According to an optimally tuned hybrid with spin-orbit coupling, strontium fluoroiodide (SrIF) in P6₃/mmc, No. 194 has a calculated VBM–CBM gap of 6.0 eV.

At the hybrid DFT (HSE06) level, In2GaAlO6 in P-6m2 shows a calculated VBM–CBM gap of 3.6 eV.

At the hybrid DFT (HSE06) level, CaF₈Sn₃ in Ia3̄, No. 206 shows a calculated VBM–CBM gap of 4.7 eV.

In experiments on BiB3O6 (C2), the band gap is 4.55 eV (single crystal). According to hybrid DFT (HSE06), bismuth triborate (BiB₃O₆) in R3, No. 146 has a calculated VBM–CBM gap of 6.3 eV.

According to hybrid DFT (HSE06), AlReSi in I4mm, No. 107 has a calculated VBM–CBM gap of 0.8 eV.

According to DFT (r2SCAN), sodium germanide (NaGe) in C2/c, No. 15 has a calculated VBM–CBM gap of 1.1 eV.

According to GW (G0W0@r2SCAN), BaGaH₅ in F4̄3m, No. 216 (start: r²SCAN) has a calculated VBM–CBM gap of 4.3 eV.

According to hybrid DFT (HSE06), Ag₃BrTe in R3, No. 146 has a calculated VBM–CBM gap of 1.7 eV.

In experiments on GeS2 (amorphous), the optical gap is 3.15 eV. According to hybrid DFT (HSE06), germanium disulfide (GeS₂) in P4₂/nmc, No. 137 has a calculated VBM–CBM gap of 2.3 eV.

According to hybrid DFT (HSE06), sodium hydrosulfide (NaHS) in R3m, No. 160 has a calculated VBM–CBM gap of 4.4 eV.

Measurements on CuTe2Br (P21/c) find an optical gap of 1.2 eV (single crystal, 298 K, spectral reflectance). According to HSE06+D3, CuTe2Br in P21/c has a calculated VBM–CBM gap of 1.4 eV.

At the hybrid DFT (HSE06) level, ReTeS in F-43m shows a calculated VBM–CBM gap of 0.6 eV.

According to hybrid DFT (HSE06), S₂Sb in C2/m, No. 12 has a calculated VBM–CBM gap of 1.8 eV.

According to hybrid DFT (HSE06), Br₃NaSe₃Zr₂ in P31m, No. 157 has a calculated VBM–CBM gap of 3.0 eV.

According to hybrid DFT (HSE06), lithium tetrafluoroaurate (LiAuF₄) in C2/c, No. 15 has a calculated VBM–CBM gap of 4.3 eV.

At the hybrid DFT (HSE06) level, K₃O₁₂Sc₂V₃ in Ia3̄d, No. 230 shows a calculated VBM–CBM gap of 4.8 eV.

Experiment gives Ba2BiO6Ta (R-3) a band gap of 3.2 eV (film, 40 nm, optical absorption). According to DD-RSH-CAM with spin-orbit coupling, Ba₂BiO₆Ta in R3̄, No. 148 has a calculated VBM–CBM gap of 3.7 eV.

At the hybrid DFT (HSE06) level, sodium bifluoride (NaHF₂) in Pnnm, No. 58 shows a calculated VBM–CBM gap of 9.3 eV.

In experiments on CuBr (zincblende, F-43m), the band gap is 3.1 eV. At the hybrid DFT (HSE06) level, NaCl-type copper(I) bromide shows a calculated VBM–CBM gap of 2.0 eV.

According to hybrid DFT (HSE06), aluminum vanadate (AlVO₄) in C2/m, No. 12 has a calculated VBM–CBM gap of 3.8 eV.

According to r2SCAN+U, AlO₃Ti in Pnma, No. 62 has a calculated VBM–CBM gap of 1.5 eV.

At the hybrid DFT (HSE06) level, CaCl₂CuI in P3̄m1, No. 164 shows a calculated VBM–CBM gap of 3.4 eV.

According to hybrid DFT (HSE06), InC2N3 in P-1 has a calculated VBM–CBM gap of 2.6 eV.

Measurements on LiGaO2 (Pna21) find a band gap of 5.2 eV. At the DFT (r2SCAN) level, LiGaO2 in Fd-3m shows a calculated VBM–CBM gap of 4.8 eV.